Task: estimate the HSE result for barium cadmium oxide (Ba2CdO3) (Cmcm).
Answer: theoretical smallest valence-to-conduction band separation at the same k-point 3.74 eV

Q: What does HSE06+D3 give for ZnAsO2Br (P1)?
A: The formation energy per atom is -1.2 eV per atom.

Q: What does r2SCANh give for radium zirconium titanium oxide (Ra2ZrTiO6) (P4mm)?
A: The theoretical smallest valence-to-conduction band separation at the same k-point is 3.72 eV, the ρ_calc is 7.93 g/cm3 and the signed distance to the hull of all other phases (positive above) is -1 meV per atom.

Q: What does PBE+U give for MnF3 (manganic fluoride) (C2/c)?
A: The magnetic moment is 1.0 μB per atom.

Q: What does GGA-PBE give for lutetium tantalum oxide (Lu4Ta2O11) (C2/m)?
A: The mean atomic volume is 12 Å^3/atom.

Q: What does r2SCAN+U give for calcium manganese oxide (Ca4MnO5) (C2/m)?
A: The formation energy per atom is -3.0 eV per atom.

Q: What does r²SCAN give for iron copper antimonide (FeCuSb) (P4/nmm)?
A: The theoretical electronic band gap is 0.0 eV.

Q: What does r2SCAN+rVV10 give for rubidium thallium sulfide (RbTlS2) (I4/mcm)?
A: The magnetic moment is 0.0 μB per atom.

Task: estimate the r²SCAN result for Mn3GeC (Pm-3m).
Answer: magnetic moment 0.0 μB per atom

Q: What does r²SCAN give for intermetallic Mg3Zr5 (I4/mmm)?
A: The formation energy per atom is 0.1 eV per atom.

Task: estimate the r²SCAN result for intermetallic Ho3In2 (I4/mcm) (spin polarization neglected).
Answer: ρ_calc 8.63 g/cm3 and electronic DOS g(E_F) 0.566 per eV per atom

Q: What does r2SCAN, of the electrons alone give for scheelite-type HfSiO4 (I41/a)?
A: The index of refraction (n) is 2.005 and the n_max − n_min is 0.013.

Q: What does r²SCAN give for cesium potassium bismuth fluoride (Cs2KBiF6) (Fm-3m)?
A: The mean atomic volume is 22 Å^3/atom.
As measured, Cs2KBiF6 (Fm-3m) has a volume of 21.83 Å³/atom (diffraction).

Task: estimate the r²SCAN result for intermetallic ThAuIn (P63mc).
Answer: ρ_calc 11.24 g/cm3, signed distance to the hull of all other phases (positive above) -68 meV per atom and cohesive energy 4.62 eV per atom

Q: What does GGA-PBE give for OsSeS (P213)?
A: The mean atomic volume is 17 Å^3/atom.

Q: What does r²SCAN give for Cu2V4O11 (C2/m)?
A: The mean atomic volume is 12 Å^3/atom.